jadarite NaLiHSiB3O8: calculated and measured properties

### Volume
| source | value | notes |
|---|---|---|
| PBE0 | 9.97 Å³/atom | calculated |
| DFT (PBEsol) | 9.93 Å³/atom | calculated |
| BLYP | 10.49 Å³/atom | calculated |
| SCAN | 9.75 Å³/atom | calculated |
| optB88-vdW | 9.91 Å³/atom | calculated |
| DFT (PBE) | 10.28 Å³/atom | calculated |
| r²SCAN+D4 | 9.73 Å³/atom | calculated |
| DFT-LDA | 9.43 Å³/atom | calculated |
| r²SCAN, at 300 K with vibrations | 10.05 Å³/atom | calculated |
| HSE06 hybrid DFT | 9.98 Å³/atom | calculated |
| r²SCAN+D3 | 9.7 Å³/atom | calculated |
| r2SCAN meta-GGA | 9.85 Å³/atom | calculated |
| MS2 | 9.85 Å³/atom | calculated |
| LAK | 9.81 Å³/atom | calculated |
| expt. | 9.90 Å³/atom | 298 K, diffraction |